{"formula": "monoclinic Ag2CuSn", "sg": "Pm", "case": "[010] axis strained uniaxially by +1.2%", "xc": "PET-MAD-S 1.6 (machine-learned potential)", "average volume per atom [Å³/atom]": 17.3}
{"formula": "tetragonal HfO6Ti2", "sg": "I4/mmm", "xc": "MACE-MPA-0 (machine-learned potential)", "average volume per atom [Å³/atom]": 9.9}
{"formula": "trigonal AlIn5N6", "sg": "P3m1", "case": "(0001) in-plane biaxial strain of -0.75%", "xc": "GFN1-xTB (tight binding)", "average volume per atom [Å³/atom]": 16.4}
{"formula": "PrMn3B4O12", "sg": "R32", "xc": "PBE+U", "average volume per atom [Å³/atom]": 10.7}
{"formula": "monoclinic ordered TiSi0.625Ge0.375", "sg": "Cm", "case": "under an applied pressure of 8 GPa", "xc": "revTPSS", "average volume per atom [Å³/atom]": 14.3}
{"formula": "O3-CoNaO2", "sg": "R-3m", "xc": "MACE-MPA-0+D3(BJ) (machine-learned potential)", "average volume per atom [Å³/atom]": 9.6}
{"formula": "Ge3Sn", "sg": "R3m", "xc": "SevenNet-l3i5 (machine-learned potential)", "average volume per atom [Å³/atom]": 26.3}
{"formula": "Al4P2AsSb", "sg": "Pmm2", "case": "-2% uniaxial strain along [010]", "xc": "GFN1-xTB (tight binding)", "average volume per atom [Å³/atom]": 22.0}
{"formula": "rhombohedral C5PbSi4", "sg": "R3m", "case": "(0001) in-plane biaxial strain of -3.6%", "xc": "GGA-PBE", "average volume per atom [Å³/atom]": 11.2}
{"formula": "low cristobalite (O2Si)", "xc": "rigid-ion Morse (force field)", "average volume per atom [Å³/atom]": 13.3, "experimental value": "volume = 14.27 Å³/atom (296 K, diffraction)"}
{"formula": "PbMg3S4", "sg": "R3m", "xc": "MACE-MPA-0 (machine-learned potential)", "average volume per atom [Å³/atom]": 26.0}
{"formula": "rhombohedral Co3RuSi4", "sg": "R3", "case": "[1-100] axis strained uniaxially by +1%", "xc": "GGA-PBEsol", "average volume per atom [Å³/atom]": 11.3}